With DFT (PBEsol), we obtain for the (001) surface of PdSn4 (Ccce) (9.6 Å film) a calculated VBM–CBM gap of 0.00 eV.
Calculations on Mg6AlB3S12 (Pm) with PBE0 yield a calculated VBM–CBM gap of 3.86 eV.
With PW91, we obtain for a (110) film of CuInAl (about 9 Å thick, with Ga for the outermost In) a calculated VBM–CBM gap of 0.00 eV.
Calculations on cubic HfO2 (Fm-3m) with r2SCAN meta-GGA yield a calculated VBM–CBM gap of 4.29 eV. Experiment gives HfO2 (phase not stated) a band gap of 5.8 eV (approximate).
Calculations on a (110) slab of NNb (I41md) (6.1 Å thick layer) with HSE06 hybrid DFT yield a calculated VBM–CBM gap of 0.69 eV. In experiments on bulk NNb (Fm-3m), the band gap is 0 eV (a metal, no gap).
With HSE06 hybrid DFT, we obtain for Ag6As4Na3P2Sc3 (P321) (remark: doubtful: the step to a band edge, which was taken from another method's bands, may not hold here) a calculated VBM–CBM gap of 0.00 eV.
With DFT (PBEsol), we obtain for F6InSc (R-3) a calculated VBM–CBM gap of 5.96 eV.
With DFT-LDA, we obtain for β-InSe (remark: doubtful: the gap is so narrow that the bands may be crossed or inverted) a calculated VBM–CBM gap of 0.11 eV. Experiment gives it a band gap of 1.34 eV (single crystal, 17 K, optical absorption edge).
Calculations on Mo4S5Se3 (Pm) with r2SCAN meta-GGA yield a calculated VBM–CBM gap of 0.74 eV.
Calculations on 3C-CSi (F-43m) with WC yield a calculated VBM–CBM gap of 1.27 eV. In experiments on it, the band gap is 2.36 eV (3C, 298 K).
Calculations on N6Nb4TaV (P-62m) with SCAN yield a calculated VBM–CBM gap of 0.00 eV.
Calculations on Br3Sb (C2/m) with DFT-LDA yield a calculated VBM–CBM gap of 2.07 eV.